Simulation summary

formula & space group & system & method & remark & highest zone-center phonon [cm⁻¹] & experiment \\
\hline
zinc blende CdTe & No. 216 & +1% uniaxial deformation along [001] & Stillinger-Weber (force field) & without LO-TO splitting & 169 & unstrained CdTe (F-43m): highest zone-centre phonon = 141 cm⁻¹ (Raman scattering) \\
HfSnO4 & Cmmm & -1% uniaxial strain along [010] & DFT (LDA) & without LO-TO splitting & 792 & - \\
PbHfSi$_{2}$N$_{4}$O$_{2}$ & No. 1 & - & SevenNet-l3i5+D3(BJ) (machine-learned potential) & without LO-TO splitting & 956 & - \\
ScOF & No. 166 & - & DFT-PBEsol & without LO-TO splitting & 527 & - \\
trigonal Ga4TeSeS2 & No. 156 & - & rVV10 & without LO-TO splitting & 301 & - \\
WNb & No. 65 & +0.75% uniaxial deformation along [010] & optB88-vdW & without LO-TO splitting & 226 & - \\
SrAu5 & P6/mmm & -1.5% uniaxial strain along [0001] & DFT-PBE & without LO-TO splitting & 162 & - \\
MoSSe & - & sheet, -1.5% biaxial strain in its plane & PET-OMat-S (machine-learned potential) & without LO-TO splitting & 420 & - \\